Formula; Symmetry; measured; Theory; Result
triclinic C16H20CuN4O6; P-1; -; DFT-HSE06; calculated band gap 3.51 eV
orthorhombic scandium zirconium antimonide (Sc4ZrSb5); Immm; -; r2SCAN+rVV10; "electrons per atom (filled shells, Sc 3d) 1.8; band centre from the Fermi level (filled shells, Sc 3d) -2.46 eV; electrons per atom (filled shells, Zr 4d) 3.0; band centre from the Fermi level (filled shells, Zr 4d) -2.77 eV; electrons per atom (filled shells, Sb 5s) 1.6; band centre from the Fermi level (filled shells, Sb 5s) -9.73 eV"
Sc2S2BrCl; Pmm2; -; r2SCAN+rVV10; band centre from the valence band top (filled shells, Cl 3p) -2.71 eV
monoclinic strontium bismuth oxide (Sr2Bi2O5); P21/m; -; DFT-r2SCAN; "hole mass (along c) 0.48 m_e; hole mass (along b) 4.2 m_e"
MgAg4Bi; F-43m; -; DFT-r2SCAN; "shear modulus 21.9 GPa; Young's modulus 60.0 GPa; Poisson ratio 0.37; density 9.00 g/cm³; hydrostatic bulk modulus 78.3 GPa; universal anisotropy index 0.17"
quadruple perovskite LaCu3Mn4O12; -; -; r2SCAN+U; "magnetisation 0.59 T; spin polarisation at Fermi level 100 %"
tetragonal Ti2PdZn intermetallic; I4/mmm; -; DFT-r2SCAN; bulk modulus 134 GPa
AgCuF6; R-3; -; DFT-r2SCAN; "electron mass (in the ab plane) 4.0 m_e; electron mass (along c) 1.6 m_e"
orthorhombic lanthanum copper oxide (LaCuO3); Pnma; -; DFT-r2SCAN; density 7.24 g/cm³
orthorhombic magnesium rhodium silicide (Mg2Rh3Si); Cmmm; -; DFT-r2SCAN; "plasma frequency 4.68 eV; rms Fermi velocity 7.50 ×10⁵ m/s; resistivity times mean free path 17.8 ×10⁻¹⁶ Ω m²; lowest plasma frequency 4.32 eV; highest plasma frequency 4.99 eV; resistivity times mean free path along best axis 16.0 ×10⁻¹⁶ Ω m²"
hexagonal erbium iridium boride (ErIr3B2); P6/mmm; -; DFT-r2SCAN; "wavelength (dip in reflectance) 690 nm; reflectance (dip in reflectance) 51 %"
monoclinic Cl2 Hg1 Sb2 Se2; C2/m; -; r2SCAN+rVV10; "energy above hull 50 meV/atom; cohesive energy 2.57 eV/atom; density 5.73 g/cm³; formation energy with spin-orbit coupling -0.504 eV/atom"
cubic nickel iridium selenide (NiIr2Se4); Fd-3m; -; DFT-r2SCAN; "field gradient Vzz (Ni) 0.00 ×10²¹ V/m²; field gradient Vzz (Se) -3.92 ×10²¹ V/m²; field gradient's asymmetry (Se) 0.00"
tetragonal Sc5Rh4Ir intermetallic; P4/mmm; -; DFT-r2SCAN; "mean Bader basin volume (Sc) 9.9 Å³; mean Bader basin volume (Rh) 22.8 Å³; mean Bader basin volume (Ir) 24.4 Å³"
orthorhombic niobium silicide (NbSi); Cmcm; -; DFT-r2SCAN; "electrons per atom (filled shells, Nb 4d) 4.5; band centre from the Fermi level (filled shells, Nb 4d) -2.94 eV; electrons per atom (filled shells, Si 3p) 2.7; band centre from the Fermi level (filled shells, Si 3p) -4.61 eV"
Sr2Pt7; R-3m; -; DFT-r2SCAN; "mean Bader charge (Sr) 1.43 e; mean Bader charge (Pt) -0.41 e"
hexagonal yttrium iron nitride (Y2Fe17N3); P63/mmc; -; DFT-r2SCAN; site moments (N) 0.03 μB
tetragonal Zr2Pt2AlBi intermetallic; I-42d; -; DFT-r2SCAN; volume 21.4 Å³ per atom
monoclinic samarium terbium yttrium nitride (Sm2TbYN4); P2/m; -; DFT-r2SCAN; "hole mass (along b) 0.47 m_e; hole mass (at 18° from the normal to the bc plane) 0.49 m_e; hole mass (at 18° from c) 0.51 m_e"
tetragonal uranium iron silicide (UFe2Si2); I4/mmm; -; DFT-r2SCAN; states at the Fermi level 0.48 per eV per atom
tetragonal ZrRuPtIn intermetallic; I-4m2; -; DFT-r2SCAN; "permittivity at 633 nm (ε1) 12; permittivity at 633 nm (ε2) 26"
monoclinic Cr1 I6 Sb1; C2; -; r2SCAN+U+rVV10 shifted to the HSE06 gap; "refractive index at 589 nm (nearly perpendicular to the ab plane) 2.94; refractive index at 589 nm (along b) 3.11; refractive index at 589 nm (at 3° from a) 3.12"
triclinic C12H12N10O10S2Zn; P-1; -; r2SCAN+rVV10; "elastic constant (C11) 18.1 GPa; elastic constant (C12) 18.0 GPa; elastic constant (C13) 13.4 GPa; elastic constant (C22) 41.5 GPa; elastic constant (C23) 14.6 GPa; elastic constant (C33) 30.2 GPa"
Ca3Au4Zn7; C2/m; -; DFT-r2SCAN; "absorption of a small sphere in water (400 to 700 nm) 20 μm²/μm³; absorption of a small sphere in water (700 to 1350 nm) 3.2 μm²/μm³"
tetragonal cadmium manganese indium selenide (CdMnIn4Se8); P-4; -; r2SCAN+rVV10; volume 28.1 Å³ per atom
CrCo2Ni5; Pbam; -; DFT-r2SCAN; magnetic moment 0.44 μB per atom
Na3ReO5; P3121; Na3ReO5 (P31): volume = 13.39 Å³/atom (diffraction); DFT-r2SCAN; volume 13.1 Å³ per atom
triclinic potassium lithium copper fluoride (KLi2CuF8); P-1; -; DFT-r2SCAN; electron effective mass 20.00 electron masses
Pd4SiAs; Pnma; -; DFT-r2SCAN; volume 14.9 Å³ per atom
cubic RuPd7 intermetallic; Fm-3m; -; DFT-r2SCAN; "interband ε2 (0.5 eV) 202; interband ε2 (0.75 eV) 128; interband ε2 (1 eV) 68; interband ε2 (1.25 eV) 47; interband ε2 (1.5 eV) 34; interband ε2 (2 eV) 21"
orthorhombic potassium silver protactinium selenide (KAgPaSe3); Cmcm; -; r2SCAN+rVV10; sizes of spin moments (with spin-orbit coupling, Pa) 0.91 μB
tetragonal Sr5Mg4Ga4 intermetallic; I4/m; -; DFT-r2SCAN; elastic constant (C16) 6.2 GPa